First-principles data

- C26H12S8 (P-1), at 2 GPa: r2SCAN+D3(BJ) theoretical E<sub>g</sub> 1.26 eV
- AlPtMn (P6<sub>3</sub>/mmc, no. 194): AM05+SOC electronic DOS in a window of about ±0.2 eV centered on the Fermi energy 0.658 states/eV per atom, largest atomic spin magnetic moment 3.457 μB, max. abs. orbital moment on a single atom 0.039 μB
- Sn<sub>3</sub>AuBa (I4mm, no. 107), -3% biaxial strain in the (001) plane: MVS electronic DOS in a window of about ±0.2 eV centered on the Fermi energy 0.181 states/eV per atom
- LaBr3 (R-3): r2SCAN+D3(BJ) theoretical lowest direct band-gap energy E<sub>dir</sub> 4.354 eV [experimental value: LaBr3 (P63/m): band gap 5.9 eV]